DFT results

1. LaAl2N3 (P-3m1): PBE electronic density of states near the Fermi level (within about 0.2 eV) 0.241 states/eV per atom
2. rock-salt CrN: MS2 (remark: not the ground state) electronic density of states near the Fermi level (within about 0.2 eV) 0.607 states/eV per atom, ⟨v_F⟩ 2.285 10⁵ m/s, spin polarisation near the Fermi level 74.93 %, largest local magnetic moment (spin contribution) 2.513 μB; vs experimental value: ordered moment 2.4 μB (for Cr, in the orthorhombic phase below the Néel point, by neutron diffraction)
3. Li2PdO2 (Immm), uniaxial [010] strain of -2.25%, laterally clamped: PBEsol energy difference ΔE with respect to the unstrained lattice 2.981 meV/atom, longitudinal stress in uniaxial tension (+) or compression (−) -3.647 GPa
4. NiPd3 (Pm-3m): rev-vdW-DF2 (remark: doubtful) magnetic moment per atom 0.33 μB/atom
5. Li2GeS3 (Cc): PBE+D3(BJ) (remark: doubtful) CBM effective mass 0.63 m0
6. Ta2O5 (Cmmm), shear strain of +3% between the [010] and [100] directions: PBE (remark: doubtful) CBM effective mass 0.44 m0
7. ordered PdSe1.5S0.5 (Pc): rev-vdW-DF2 lattice parameter a 5.877 Å, lattice constant b 7.267 Å, c-axis lattice parameter 5.794 Å, crystal density 6.467 g/cm³, mean NN distance 2.359 Å, lattice angle β of the conventional cell 90.30 degrees
8. Ba2ZrTiO6 (P4/mmm), uniaxial [001] strain of +1.6%: PBEsol mean transverse strain ε_trans -0.356 %